First-principles data

Crystal  Symmetry  System  Method  Remark  Result  expt.
PbPdPt  C2/m  -  PET-OMat-S (machine-learned potential)  -  shear modulus (Hill average) 25.52 GPa; Young's modulus (Hill average) 71.13 GPa; Poisson's ratio (Hill average) 0.394; longitudinal speed of sound in a polycrystal 3.119 km/s; transverse speed of sound in a polycrystal 1.306 km/s; elastic Debye temperature 165.3 K  -
Na3CuAgAuC6  Cm  -  PET-MAD-S 1.6 (machine-learned potential)  -  shear modulus (Hill average) 22.31 GPa; Young's modulus (Hill average) 57.68 GPa; highest zone-centre vibration of the computed cell 2001 cm⁻¹; energy of mixing from Na3Ag2AuC6 and Na3Cu2AuC6 in the C2/m structure 0.777 meV/atom; Poisson's ratio (Hill average) 0.293; longitudinal speed of sound in a polycrystal 4.370 km/s  -
Fe5Ga  Cmmm  -0.8% biaxial strain in the (001) plane  r²SCAN  -  net moment 2.18 μB/atom  -
MgPt4AgSb  P4/mmm  -  HSE  without LO-TO splitting  top optical phonon 258 cm-1  -
B20 RuGe  P213  -  B3PW91  doubtful  calculated band gap 1.00 eV  band gap = 0.15 eV (B20 cubic, ceramic, electrical resistivity)
HgP2  P-3m1  -  DFT-LDA  doubtful: it relaxed to a cell whose proportions differ from the given one's by over 8%  energy of formation 0.06 eV/atom  -
HfSnTaTi  P4mm  -  GGA-PBEsol  -  lowest optical phonon at the zone centre (negative if imaginary) 127.1 cm⁻¹; resistivity from phonons at 300 K (in the basal plane) 32.86 μΩ cm; resistivity from phonons at 300 K (along c) 39.63 μΩ cm; electron-phonon coupling constant λ 0.426; electrons' mean free path at 300 K 4.278 nm  -
tetragonal CuO2Sr  -  -  r²SCAN  -  density of states within about 0.2 eV of the Fermi level 0.174 states/eV per atom; mean Fermi velocity 6.911 10⁵ m/s; Drude plasma energy (mean over directions) 4.129 eV; Drude plasma energy (in the basal plane) 5.050 eV; Drude plasma energy (along c) 0.397 eV; resistivity times mean free path, ρλ (mean over directions) 20.47 10⁻¹⁶ Ω m²  -